DFT results

- rhombohedral Al1 Ga1 In2 O6 (space group R3), +4.5% biaxial strain in the (10-10) plane: PBEsol volume 11.5 Å³/atom
- trigonal Co2 Pd1 Si6 (space group P-3m1): PET-OMat-S (machine-learned potential) volume 13.9 Å³/atom
- magnesium metasilicate ilmenite, +2% uniaxial strain along [0001]: PET-OMat-S (machine-learned potential) volume 9.2 Å³/atom [measured: unstrained MgSiO3 (R-3): volume 8.75 Å³/atom (diffraction)]
- In3GaS4 (space group I422), at 0.5 GPa: PET-OMat-S (machine-learned potential) volume 24.6 Å³/atom
- orthorhombic Cd1 Mg1 Se1 Te1 (space group Pmm2): r²SCAN volume 30.8 Å³/atom
- In3AlSe4 (space group I-42m): LDA volume 24.9 Å³/atom
- monoclinic SiO2 (silica) (space group C2/c), +1.5% uniaxial strain along [001]: PBE volume 15.9 Å³/atom [measured: unstrained SiO2 (C2/c): volume 17.22 Å³/atom (diffraction)]
- trigonal Cd2 I1 P1 (space group P3m1): MACE-MPA-0 (machine-learned potential) volume 32.7 Å³/atom